Simulation summary

rhombohedral In2PN (space group R3m, no. 160)
functional: PET-OMat-S (machine-learned potential)
cell volume per atom: 21 Å^3/atom

tetragonal Sr2ZrNbO6 (space group P4/mmm, no. 123)
functional: GGA-PBEsol
E_f: -3.1 eV/atom

h-BN (space group P63/mmc, no. 194), 2 GPa
functional: non-SCC DFTB+LJ (tight binding)
calculated E_gap: 3.2 eV
observed: BN (hexagonal, P63/mmc) at ambient pressure: band gap 5.8 eV (direct)

trigonal CuPtS2 (space group P-3m1, no. 164)
functional: MACE-MPA-0 (machine-learned potential)
lowest zone-center optical phonon frequency (negative if imaginary): -64.56 1/cm

Sb10Te3 (space group R-3m), +3% biaxial strain in the (0001) plane
functional: GGA-PBEsol
strain along the (0001) plane normal: -3.167 %

monoclinic Si7C (space group C2/m, no. 12), (001) plane strained biaxially by +1.5%
functional: GGA-PBEsol
D(E) averaged from about 0.4 eV below to about 0.4 eV above E_F: 0.102 states/eV per atom
total energy per atom referenced to zero strain: 5.276 meV/atom
mean in-plane stress σ_∥ (positive = tensile): 3.224 GPa

tetragonal ordered Hf0.25Zr0.75O2 (space group P-4m2, no. 115)
functional: GGA-PBEsol
cell parameter a: 3.580 angstrom
c-axis lattice parameter: 10.34 angstrom
theoretical density: 7.271 g/cm³
average nearest-neighbour interatomic distance: 2.072 angstrom
smallest first-neighbour distance of oxygen: 2.068 angstrom
largest O–ligand distance in the first coordination shell: 2.074 angstrom

tetragonal Mn6IrNi (space group P4/mmm, no. 123)
functional: LDA
D(E) averaged from about 0.2 eV below to about 0.2 eV above E_F: 1.297 states/eV per atom
max. atomic spin moment m_s: 0.004 μ_B

orthorhombic GdCu6Zn2In4 (space group Immm, no. 71)
functional: PBE+U
E_f: -0.2 eV/atom

D022 VNi3, 16 GPa
functional: LDA
calculated E_gap: 0.0 eV

rhombohedral Ag4S3 (space group R-3m, no. 166)
functional: WC
D(E) averaged from about 0.2 eV below to about 0.2 eV above E_F: 0.616 states/eV per atom

cubic NiSi2 (space group Fm-3m, no. 225)
functional: GFN1-xTB (tight binding)
cell volume per atom: 15 Å^3/atom
observed: volume 13.17 Å³/atom (diffraction)

monoclinic Pt2Ir2SiGe3 (space group Pm, no. 6)
functional: r²SCAN
E_f: -0.5 eV/atom

rocksalt ZnS
functional: PBE+D3(BJ)
remark: doubtful: it includes the strain energy of another functional's geometry
E − E(P3m1): 246.9 meV/atom

hexagonal CdO (space group P63/mmc, no. 194)
functional: LDA
remark: doubtful: it includes the strain energy of another functional's geometry
relative energy vs. the sphalerite-type polymorph: 294.9 meV/atom

Li3BiO4 (space group Pmn21)
functional: GGA-PBE
calculated E_gap: 1.4 eV